DFT results

When GeO2 (P42/mnm) is measured, the volume is 9.22 Å³/atom (diffraction). With PBE+D3(BJ), we obtain for trigonal GeO2 [No. 164] an average volume per atom of 11.3 Å^3/atom.

With PBE+SOC, we obtain for a freestanding sheet of PbSnTe2 (remark: doubtful) an E_vac − E_VBM of 4.15 eV.

In the lab, MnTe (P63/mmc) shows a smallest direct gap of 1.3 eV (NiAs type, approximate). Calculations on hexagonal MnTe [No. 194] with r²SCAN yield a calculated smallest direct gap of 1.329 eV.

With PBE, we obtain for hexagonal In3Ag [No. 187] an electronic density of states near the Fermi level (within about 0.2 eV) of 0.433 states/eV per atom, a Fermi velocity averaged over the Fermi surface of 9.883 10⁵ m/s, an intraband plasma frequency ωp (isotropic average) of 8.068 eV, an unscreened plasma energy in the basal plane of 8.036 eV, an ωp ∥ c of 8.132 eV and a direction-averaged ρλ of 9.526 10⁻¹⁶ Ω m².

Measurements on CdSO4 (Pmn21) find a formation enthalpy of -926.17 kJ/mol (298 K). Calculations on α-CdSO4 [No. 31] with PW91 (remark: doubtful: it includes the strain energy of another functional's geometry) yield a ΔEf of -1.41 eV/atom.

With PBE+D3(BJ), we obtain for rhombohedral Sb2Te3 [No. 166] (-3% (0001) biaxial strain) a perpendicular strain ε⊥ along the (0001) normal of 3.220 %.

With PBE+U, we obtain for cubic MoMgEu2O6 [No. 225] an average volume per atom of 12.6 Å^3/atom.

With PBEsol, we obtain for FeNi2Te4 [Fd-3m] a ΔEf of -0.14 eV/atom.

With PET-OMat-S (machine-learned potential), we obtain for tetragonal WSO6 [No. 123] a C44 of 84.21 GPa.

With r²SCAN, we obtain for tetragonal CaRb2H4 [No. 139] a frequency of the lowest Γ-point optical mode (negative values denote imaginary frequencies) of 59.16 cm-1.

Calculations on rhombohedral ZnGaScO4 [No. 160] with PBE0 yield a calculated Eg of 4.89 eV.

Calculations on 4H-ZnS (-0.8% (0001) biaxial strain) with AM05 yield an energy relative to the unstrained structure of 1.451 meV/atom and an average of the two in-plane principal stresses (tension taken as positive) of -1.487 GPa.

Calculations on tetragonal AlGa3 [No. 123] with PBEsol yield an electronic density of states near the Fermi level (within about 0.2 eV) of 0.378 states/eV per atom.

With SCAN, we obtain for a freestanding sheet of WTe2 (uniaxial strain of -3% parallel to the shortest primitive vector) (remark: doubtful) a harmonic mean of the directional hole effective masses of 0.398 m_0.

With PBE, we obtain for MnP-type NiSi [No. 62] (strained +3.38% in shear between [100] and [010]) an electronic density of states near the Fermi level (within about 0.2 eV) of 0.289 states/eV per atom, an energy relative to the unstrained structure of 5.474 meV/atom and a shearing stress of 4.238 GPa.

Measurements on unstrained PbCsBr3 (Pm-3m) find a volume of 40.45 Å³/atom (diffraction). Calculations on α-PbCsBr3 (-1.6% uniaxial strain parallel to [111]) with MACE-MPA-0 (machine-learned potential) yield an average volume per atom of 43.3 Å^3/atom.